{"formula": "KAu5", "sg": "#191", "xc": "PBEsol+SOC", "electrical resistivity at 300 K [μΩ cm]": 11.0}
{"formula": "SmCuIn", "sg": "#189", "xc": "r2SCAN meta-GGA", "electrical resistivity at 300 K [μΩ cm]": 38.0}
{"formula": "Er2Mg3Ru", "sg": "#123", "xc": "r2SCAN meta-GGA", "electrical resistivity at 300 K [μΩ cm]": 9.6}
{"formula": "LiCaSn", "sg": "P-6m2", "xc": "PBEsol+SOC", "electrical resistivity at 300 K [μΩ cm]": 61.0}
{"formula": "L12 LaTl3", "xc": "r2SCAN meta-GGA", "electrical resistivity at 300 K [μΩ cm]": 22.0}
{"formula": "Ti3GaC2 MAX phase", "xc": "r2SCAN meta-GGA", "electrical resistivity at 300 K [μΩ cm]": 19.0}
{"formula": "Sc3In2Al", "sg": "#123", "xc": "DFT (PBEsol)", "electrical resistivity at 300 K [μΩ cm]": 29.0}
{"formula": "Sr2FeO4", "sg": "#139", "xc": "DFT (PBEsol)", "electrical resistivity at 300 K [μΩ cm]": 62.0}
{"formula": "FeIr4", "sg": "#87", "xc": "DFT (PBEsol)", "electrical resistivity at 300 K [μΩ cm]": 28.0, "experiment": "FeIr4 (alloy, Fm-3m): resistivity = 21.2 μΩ cm (295 K, dc four-probe)"}
{"formula": "BaPt3Cu2", "sg": "P6/mmm", "xc": "r2SCAN meta-GGA", "electrical resistivity at 300 K [μΩ cm]": 19.0}
{"formula": "NiCuZn2", "sg": "#123", "xc": "r2SCAN meta-GGA", "electrical resistivity at 300 K [μΩ cm]": 5.1}
{"formula": "Ca2Pt3Zn", "sg": "#166", "xc": "r2SCAN meta-GGA", "electrical resistivity at 300 K [μΩ cm]": 15.0}
{"formula": "Gd2Co2Al", "sg": "Immm", "xc": "DFT (PBEsol)", "electrical resistivity at 300 K [μΩ cm]": 67.0}
{"formula": "Y3SiTe2", "sg": "#71", "xc": "r2SCAN meta-GGA", "electrical resistivity at 300 K [μΩ cm]": 25.0}
{"formula": "YPd2Sn", "sg": "#225", "xc": "r2SCAN meta-GGA", "electrical resistivity at 300 K [μΩ cm]": 100.0, "experiment": "resistivity = 70.45 μΩ cm (polycrystal, 300 K, ac van der Pauw four-probe)"}
{"formula": "CoNiSi4", "sg": "#123", "xc": "r2SCAN meta-GGA", "electrical resistivity at 300 K [μΩ cm]": 6.3}
{"formula": "HfZr2B6", "sg": "#191", "xc": "PBEsol+SOC", "electrical resistivity at 300 K [μΩ cm]": 5.0}
{"formula": "HoRhGe2", "sg": "Immm", "xc": "r2SCAN meta-GGA", "electrical resistivity at 300 K [μΩ cm]": 37.0}
{"formula": "AlB2-type MgB2", "sg": "P6/mmm", "xc": "r2SCAN meta-GGA", "electrical resistivity at 300 K [μΩ cm]": 6.4, "experiment": "resistivity = 9.6 μΩ cm (polycrystal, 300 K)"}
{"formula": "MgZrBi", "sg": "#129", "xc": "PBEsol+SOC", "electrical resistivity at 300 K [μΩ cm]": 15.0}
{"formula": "Tm2Au2Sn", "sg": "P42/mnm", "xc": "r2SCAN meta-GGA", "electrical resistivity at 300 K [μΩ cm]": 39.0}
{"formula": "Ti2CN", "sg": "#166", "xc": "r2SCAN meta-GGA", "electrical resistivity at 300 K [μΩ cm]": 13.0}
{"formula": "ordered Ta0.5Nb0.5Pt", "sg": "#65", "xc": "PBEsol+SOC", "electrical resistivity at 300 K [μΩ cm]": 11.0}
{"formula": "Hf2AlN MAX phase", "xc": "PBEsol+SOC", "electrical resistivity at 300 K [μΩ cm]": 20.0}